Computed values

crystal & symmetry & system & theory & remark & result & expt. \\
\hline
the third transition state in the aqueous cleavage of the Si-H bond of Si(GeH3)F2-H (a cluster model of SiGe) by OH⁻ & - & 3 further explicit waters, etchant at 1 mol/L, associative path; at this point: 2 H transfers & ωB97M-V/SMD//B3LYP-D4 & - & intrinsic atomic orbital partial charge on the central silicon atom 1.66 e; IAO charge on the leaving H -0.50 e & - \\
reaction SiHF2(a) → SiHF(a) + F(a) on δ-Ni2Si(100), Ni termination, b < a < c axis convention & - & - & rev-vdW-DF2 & not checked against measurements & ΔE_rxn (species adsorbed separately) 0.70 eV & - \\
the reaction CH3CHOH* → CH2CHOH* + H* on Ir(111) & - & - & r²SCAN+rVV10//rev-vdW-DF2 & the same calculation in rev-vdW-DF2 missed its lab check & E_a from the adsorbed reactant 0.53 eV & - \\
H-covered Si(110) surface, apart from the reacting sites & - & reaction GeH4(g) → GeH3* + H* (dissociative adsorption) at two bonded surface atoms (bare Si and bare Si), in-plane supercell area 1.25 nm² & transition-state theory on HSE06-D3(BJ)//r²SCAN+rVV10 & r2SCAN+rVV10 missed its lab check on barriers & decadic logarithm of the rate per available site in 1/s, from the gas phase over the barrier, at 1 Torr and 400 °C 2.6; decadic logarithm of the rate per available site in 1/s, from the gas phase over the barrier, at 1 Torr and 600 °C 2.7; decadic logarithm of the rate per available site in 1/s, from the gas phase over the barrier, at 1 Torr and 800 °C 2.8; decadic logarithm of the rate per available site in 1/s, from the gas phase over the barrier, at 1 Torr and 1000 °C 2.9; log10 of the rate coefficient in s⁻¹ for crossing the barrier out of the adsorbed state at 400 °C 9.0; log10 of the rate coefficient in s⁻¹ for crossing the barrier out of the adsorbed state at 600 °C 9.7 & - \\
hafnon (hafnium(IV) silicate) & - & Sn at the Hf position (Sn_{Hf}), charge -2, atom: O with 1 Si at 1.60 Å, 1 Hf at 2.10 Å and 1 Sn at 2.31 Å, 2.3 Å from the defect & HSE06 ΔSCF on r²SCAN geometries & such values missed their lab check & O 1s core-level shift relative to the perfect crystal -1.37 eV & - \\
the reaction MoO2Br2(g) + 2/3 NH3(g) → Mo(s) + 1/3 N2(g) + O2(g) + 2 HBr(g) & - & - & rev-vdW-DF2 & this method missed its lab check, putting depositions too far uphill & electronic energy change of the reaction, ΔE 6.04 eV; reaction Gibbs energy at 200 °C with all gaseous species at partial pressures of 1 bar 4.79 eV; reaction Gibbs energy at 300 °C with all gaseous species at partial pressures of 1 bar 4.58 eV; reaction Gibbs energy at 400 °C with all gaseous species at partial pressures of 1 bar 4.37 eV & - \\
trisilicon tetranitride (Si3N4) & - & primary knock-on nitrogen atom, β-Si3N4, PKA on a threefold axis and bonded to 3 Si, 182-atom supercell, 0 K, recoil away from one neighbor and ~3° off that bond axis, 58° from the direction to a bonded neighbor, 92° from the c axis, impact parameter 1.2 Å with the N atom 2.5 Å ahead, single trajectory, PKA energy 17.2 eV & RPBE on r²SCAN geometries & not checked against measurements & total formation energy of the relaxed residual defects 7.79 eV & - \\
single gas-phase pair of neutral Rb and Sb atoms & - & energy: CM frame, scattering: classical, potential: repulsive part, state: lowest found & scalar-relativistic r²SCAN & not checked against measurements & σ_m at 100 eV 5.47 Å²; σ_m at 300 eV 3.34 Å²; σ_m at 1000 eV 1.83 Å²; σ_m at 3000 eV 0.961 Å² & - \\
CH3CH2CH2CH3 adsorbate on W(110) & - & - & rev-vdW-DF2 & - & ΔE_ZPE upon adsorption -0.05 eV; adsorbate net charge from Bader charge analysis -0.07 e; Δφ on adsorption at 1.14 nm² per adsorbate -0.57 eV; maximum harmonic vibrational wavenumber of the adsorbate 3008 cm⁻¹ & - \\
L21 AlCu2Ti & - & - & GGA-PBEsol & - & a-axis lattice constant 5.9572 Å & a = 6.024 Å (diffraction) \\
wurtzite aluminium nitride & - & Cl at the N position (Cl_{N}), charge -1, spin 1/2, about Cs symmetry, nucleus: Al with 4 N at 1.92 to 2.03 Å, 2.69 Å from the atom with the most spin & HSE & the sign means little, as η is near 1 & ²⁷Al C_Q -2.07 MHz; electric field gradient asymmetry parameter 0.97 & - \\
polar o-ZrO2 with 6.25% of the cations replaced by Y and 1.56% of the O sites left vacant as compensation & - & biaxially strained (-2%) (111) film, one Zr30Y2O63 special quasi-random supercell, monodomain state, direction 1 the long axis and direction 3 the polar axis, with P measured from fluorite & GGA-PBEsol & not checked against measurements & C44 77 GPa; C55 78 GPa; C66 113 GPa & - \\
the gas-phase reaction Ge(NEtMe)4 + HF → GeF(NEtMe)3 + HNEtMe & - & - & ωB97M(2)//PBE0-D3(BJ) & not checked against measurements; the reactants first form a complex; the barrier from the reactants' complex may be much higher & enthalpy of activation, ΔH‡, at T = 298 K for a single step, with separated reactants as the zero of enthalpy -1.0 kJ mol⁻¹ & - \\
aqueous Ge–Ge hydrolysis of the germanium model cluster GeH(GeH3)(OH)–GeH3 & - & direct mechanism in pure water, no adduct, 3 extra explicit H2O & ωB97M-V/SMD//B3LYP-D4 & this method missed its lab check; in ωB97M-V/SMD it lies below a neighboring minimum, so is no barrier from that side & Gibbs energy ΔG of transition state 2 (transfer of hydrogen) relative to the infinitely separated reactants at 25 °C 126.0 kJ mol⁻¹ & - \\
InGaZnO4 & P2/m & interstitial H next to interstitial O, Ga and Zn ordered in rows, charge -1, C1 but nearly Cs symmetry, local vibrational mode: the 3rd highest of 4 found about its light atoms & r²SCAN & its lab check passed, but had no case like this; the defect has a further local mode, which wasn't calculated & harmonic frequency 811 cm⁻¹; harmonic vibrational frequency with ¹⁸O substituted for ¹⁶O at the defect O atom 804 cm⁻¹ & - \\
Ru(0001)-(2×2) with 0.25 ML of O in hcp sites & - & Cl atom (in Cl2Si; bonded to Si) of reacted SiHCl3 (split into Cl2Si (on O and Ru), H (on Ru) and Cl (on Ru)), at a coverage of 0.99/nm² & r²SCAN ΔSCF on r²SCAN+rVV10 geometries & its lab check passed, but had no case like this; other products may be lower & Fermi-referenced Cl 2p3/2 XPS binding energy calibrated to a single measured peak 198.75 eV & - \\
p(2×2) asymmetric-dimer structure of clean Ge(100) & - & in-plane cell area 1.28 nm² & HSE06-D3(BJ)//r²SCAN+rVV10 & - & energy of the highest occupied electronic state of the slab with respect to the vacuum level -5.10 eV; conduction band minimum of the slab relative to vacuum -4.34 eV & - \\
gaseous ReO2(NH2)⁻ & - & doublet, anion of: amidodioxorhenium & ωB97X-D3(BJ) & - & Hirshfeld charge of the rhenium atom 0.18 e; charge on each oxygen atom by Hirshfeld partitioning -0.46 e; Hirshfeld charge of the amido ligand -0.25 e; Hirshfeld spin on Re 0.84; per-atom O Hirshfeld spin population 0.04; net spin population on the amido moiety in the Hirshfeld scheme 0.08 & - \\
wurtzite GaN & P63mc & interstitial N, charge +2, C1 but nearly Cs symmetry, atom: the defect's N, with 1 N and 2 Ga as neighbours & r²SCAN & - & Einstein frequency along the stiffest axis (all other atoms fixed) 1284 cm⁻¹; Einstein-oscillator wavenumber ν̃_E for one atom vibrating along its second-stiffest axis in an otherwise rigid lattice 385 cm⁻¹; single-atom vibrational frequency in the softest direction with all other atoms frozen 198 cm⁻¹ & - \\
GaAs (F-43m) with Se on 1.56% of the As sites (3.4×10²⁰ cm⁻³) & - & periodic array of neutral dopants, at the undoped r2SCAN lattice, no spin-orbit coupling & TASK on r²SCAN geometries & the same calculation in HSE06 missed its lab check & calculated change in E_g with doping (host-like valence edge to host-like conduction edge) -0.036 eV & - \\
zinc blende boron monoarsenide & - & O at the As position (O_{As}), growth conditions chosen to minimise the dopant's formation energy, chemical potentials of -4.07 eV (O) and 0 eV (As) referenced to the elements & r²SCAN with HSE06 band edges & the defect may not keep this charge in a larger cell; not checked against measurements & E_form at the VBM (q = -2) 8.70 eV & - \\
periclase (magnesium monoxide) & - & O self-interstitial (O_{i}), q = -1, S = 1/2, approximately D_3d symmetry & HSE & this charge is never the stable one & spin population summed over all Mg atoms -0.01 electrons; spin population summed over all O atoms 1.01 electrons & - \\
MFM capacitor at V = 0 (film: Pca21 HfO2 (001), both electrodes: Nb (110)) & - & 8-cation-layer film, bcc-Nb strained to the film lattice, abrupt monodomain model, polarization referenced to the cubic fluorite phase & PBEsol with a finer k-mesh on r²SCAN+rVV10 geometries & the same calculation in r2SCAN+rVV10 missed its lab check; includes any change in the interface's bonding & ferroelectric modulation of the electron barrier height (polarisation away from minus towards the electrode) -0.20 eV & - \\
surface reaction Si2H6(ads) + F(ads) → SiH3SiH2(ads) + HF(ads) on Si-terminated C49 TiSi2(021) (a < c < b setting) & - & - & harmonic transition-state theory on RPBE//rev-vdW-DF2 & a lower path, on which other bonds change too, may exist & base-10 logarithm of the per-site forward rate constant in s⁻¹ at 200 °C and unit coverages -0.2; base-10 logarithm of the per-site forward rate constant in s⁻¹ at 300 °C and unit coverages 2.1; base-10 logarithm of the per-site forward rate constant in s⁻¹ at 400 °C and unit coverages 3.7; common logarithm of the rate constant of the back reaction in s⁻¹ per site, at 300 °C and unit coverages 5.2 & - \\
chlorine-covered silicon (001) 2×1 surface & - & reaction SiH4(g) + Cl* → H* + SiH3Cl(g) (exchange with a surface group; the two bonds swap partners) at a surface Ge atom next to Si, in-plane supercell area 2.36 nm² & r²SCAN+rVV10 & other bonds change too & zero-point energy correction to the activation energy from the adsorbed state 0.00 eV; ZPE(TS) − ZPE(separated reactants) 0.03 eV; zero-point energy correction to the reaction energy from the separated reactants to the separated products 0.03 eV & - \\
Fe grown pseudomorphically on Au(111) & - & - & r²SCAN+rVV10 & - & lower in-plane principal strain of the pseudomorphic layer, reference its own bcc (110) (tensile +) 1.6 %; algebraically larger principal epitaxial strain, with the film's own bcc (110) as the unstrained reference (tensile positive) 24.4 %; film strain from lattice misfit, fcc (111) at the same volume per atom as the unstrained state (positive for tension) 14.0 % & - \\
anatase TiO2 & I41/amd & interstitial B, with the pure elements as reservoirs & rev-vdW-DF2 with HSE06 band edges & a lower state may be missing; not checked against measurements & defect formation energy with E_F halfway between the VBM and CBM -4.64 eV; thermodynamically stable charge state at E_F = E_VBM + E_g/2 3 e & - \\
adsorption system of H2O2 on hydroxylated Al2O3(0001) (α phase), 15.3 bridging OH nm^-2 & - & adsorbed without dissociation, 0.73/nm² & r²SCAN+rVV10 & not checked against measurements & E_slab+ads − E_slab − E_ads,free -0.81 eV & - \\
cleavage of the Ge–H bond in the germanium cluster model Ge(GeH3)2(OH)–H by HF in aqueous solution & - & direct reaction in 1 M etchant without forming an adduct, 3 extra explicit solvent waters & ωB97M-V/SMD//B3LYP-D4 & this method missed its lab check & electronic energy of the reactant complex relative to the isolated reactants -36.5 kJ mol⁻¹; electronic energy of the transition state relative to the separated reactants (Ge-F forms, Ge-H breaks and H transfer) 76.8 kJ/mol; electronic energy ΔE of the product complex referenced to the free reactants -47.9 kJ mol⁻¹ & - \\
wurtzite Al0.67Sc0.33N with In on 4.17% of the cation sites & - & stress-free, one quasi-random Al30Sc16In2N48 cell, uniform polarization reversal through the layered hexagonal structure & HSE06 on r²SCAN+rVV10 geometries & - & calculated energy band gap (at the transition state) 2.92 eV & - \\
clean TiN(100) surface & - & O atom (in CH3O2S; bonded to S, and to Ti of the surface; one of 2 alike) of reacted MeSO3H (split into CH3O2S (on Ti) and OH (on Ti)), at a coverage of 0.86/nm² & r²SCAN on r²SCAN+rVV10 geometries & other products may be lower & Bader effective charge of oxygen in the ground state -1.33 e; O Bader charge (core-hole state, incl. hole charge) -0.79 e; Bader electrons gained by the adsorbate upon core-hole creation (overestimates the charge transfer) 0.44; CLS_max − CLS_min for O 1s over like atoms (initial state) 0.06 eV & - \\
exchange reaction Si(OCH3)4(g) + SiH2Cl2(g) → SiCl(OCH3)3(g) + SiH2ClOCH3(g) & - & - & ωB97X-D3(BJ) & - & R_Si–O (reacting bond in reactant 1) 1.63 Å; MBO(Si–O) for the reacting bond in the first reactant 1.21; Hirshfeld charge of Si in the first reactant 0.55 e; Si–Cl bond length (reacting bond, second reactant) 2.04 Å; Mayer bond order (MBO) of the reactive Si–Cl bond in the second reactant 1.18; Hirshfeld charge on Si in the second reactant 0.35 e & - \\